When BiMg2O2(PO4) (Cmcm, no. 63) is calculated with DD-r²SCANH with spin-orbit coupling, the calculated band gap is 6.05 eV.
We ran r²SCAN0 on spinel Mg2SiO4 and found that its calculated band gap is 8.52 eV. In the lab, Mg2SiO4 (forsterite, Pnma) shows a band gap of 7.8 eV.
We ran r²SCAN on BaSrTa2O7 (Immm, no. 71) and found that its calculated band gap is 2.74 eV.
We ran evGW0 on alpha′-Ga2S3 (Cc, no. 9) and found that its calculated band gap is 3.55 eV. In the lab, it shows a band gap of 3.4 eV.
We ran HSE06 on CsMoN2 (Pbcm) and found that its calculated band gap is 0.00 eV.
When PbHoCuSe3 (Pnma) is calculated with HSE06 (remark: 4f levels left out), the calculated band gap is 2.05 eV.
When GaAlO3 (R32, no. 155) is calculated with HSE06, the calculated band gap is 6.06 eV. Experimentally, GaAlO3 (alloy, R-3c) has a band gap of 6.45 eV (film, XPS energy-loss onset).
We ran HSE06 on BaSn2O5 (Cmce) and found that its calculated band gap is 3.33 eV.
When LaCrO4 (P2_1/c, no. 14) is calculated with r²SCAN+rVV10, the calculated band gap is 0.34 eV.
When ScCr(BO3)2 (R-3, no. 148) is calculated with r²SCAN+U, the calculated band gap is 3.08 eV.
We ran HSE06 on YBi15O24 (Pm, no. 6) and found that its calculated band gap is 2.56 eV.
When Ca6Sn2NF (Fm-3m, no. 225) is calculated with HSE06, the calculated band gap is 0.62 eV.